Simulation summary

HfSnS<sub>2</sub>Te<sub>2</sub> (#156) by optPBE-vdW -> average volume per atom 28.7 Å³ per atom
Mg<sub>2</sub>Ga<sub>2</sub>Se<sub>5</sub> (#164) by r²SCAN+D4 -> average volume per atom 23.2 Å³ per atom
ordered Ba<sub>0.8</sub>Ca<sub>0.2</sub>Te (#166) by PET-OMat-S (machine-learned potential) -> average volume per atom 42.0 Å³ per atom
SnPbGe3Si3 (Pm) by r²SCAN+SOC -> average volume per atom 24.9 Å³ per atom
Pd<sub>3</sub>WS<sub>3</sub>Se<sub>2</sub> (#8) by DFT (r2SCAN) -> average volume per atom 19.2 Å³ per atom
ZrTiSnS6 (P3m1) by rVV10 -> average volume per atom 22.1 Å³ per atom
NbPtAl (F-43m) by DFT (PBEsol) -> average volume per atom 18.1 Å³ per atom
Sc<sub>2</sub>Ag<sub>3</sub> (#139), at 5 GPa by PET-OMat-S (machine-learned potential) -> average volume per atom 18.6 Å³ per atom
MgAgGaSe3 (Cm) by DFT (r2SCAN) -> average volume per atom 25.4 Å³ per atom
Ac<sub>2</sub>NOBr (#119) by DFT (r2SCAN) -> average volume per atom 25.3 Å³ per atom
In<sub>4</sub>NSbPAs (#8) by SOGGA -> average volume per atom 24.7 Å³ per atom
epsilon-Co<sub>3</sub>N, -2.25% biaxial strain in the (11-20) plane by DFT (r2SCAN) (remark: doubtful) -> average volume per atom 9.3 Å³ per atom
YOs2Al2B (P4/mmm) by TM -> average volume per atom 15.7 Å³ per atom
Ga2Mn2YC (P4/mmm) by DFT (PBEsol) -> average volume per atom 13.6 Å³ per atom
SnPb<sub>3</sub>F<sub>4</sub>Br<sub>4</sub> (#8) by r²SCAN+rVV10 (remark: doubtful: the cells may differ in a second way, such as a distortion that only some of them made, so their differences needn't come from the stated change) -> average volume per atom 26.4 Å³ per atom
RuCu2Al (Pmmm) by r²SCAN+SOC -> average volume per atom 12.5 Å³ per atom
K<sub>2</sub>AuBr<sub>2</sub>Cl<sub>2</sub> (#65) by r²SCAN+SOC -> average volume per atom 31.6 Å³ per atom
Te<sub>2</sub>Se (#160) by rev-vdW-DF2 -> average volume per atom 30.9 Å³ per atom
Cu<sub>2</sub>HgSiSe<sub>4</sub> (#121), -4.5% biaxial strain in the (001) plane by DFT (PBEsol) -> average volume per atom 21.3 Å³ per atom
MgSO4 (I41/amd) by PET-OMat-S (machine-learned potential) -> average volume per atom 10.6 Å³ per atom [measured: MgSO4 (Pnma): volume = 11.35 Å³/atom (293 K, diffraction)]
NaMnSe<sub>2</sub> (#119) by hybrid DFT (HSE06) -> average volume per atom 24.3 Å³ per atom
InGaSSe (#31) by PET-MAD-S 1.6 (machine-learned potential) (remark: doubtful: it relaxed to a cell whose proportions differ from the given one's by over 8%) -> average volume per atom 24.9 Å³ per atom
NbV<sub>2</sub>Al<sub>3</sub> (#12) by r²SCAN-L -> average volume per atom 14.9 Å³ per atom
AlSiCN (P3m1), -1.5% biaxial strain in the (11-20) plane by PET-OMAD-S+D3(BJ) (machine-learned potential) -> average volume per atom 10.0 Å³ per atom
delafossite InCuO2 (R-3m) by DFT (r2SCAN) -> average volume per atom 13.8 Å³ per atom [measured: volume = 13.60 Å³/atom (diffraction)]
CaZr<sub>2</sub>TeO<sub>8</sub> (#65), -1.5% biaxial strain in the (001) plane by HSEsol -> average volume per atom 12.2 Å³ per atom
CsAuTe<sub>3</sub> (#15) by PET-OMat-S (machine-learned potential) -> average volume per atom 40.5 Å³ per atom
InZnAs2 (P2/m) by HSE03 -> average volume per atom 21.8 Å³ per atom
TaNi<sub>2</sub> (#227) by PET-OMat-S (machine-learned potential) -> average volume per atom 12.8 Å³ per atom [measured: TaNi2 (I4/mmm): volume = 13.11 Å³/atom (diffraction)]
CaPdAuGa (#160) by PET-OMAD-S (machine-learned potential) -> average volume per atom 20.2 Å³ per atom
TaWRu<sub>4</sub>Pt<sub>2</sub> (#139) by r²SCAN+rVV10 -> average volume per atom 14.4 Å³ per atom
MoPt<sub>2</sub> (#71), -0.8% biaxial strain in the (100) plane by OFR2 -> average volume per atom 14.8 Å³ per atom [measured: unstrained MoPt2 (Immm): volume = 14.77 Å³/atom (diffraction)]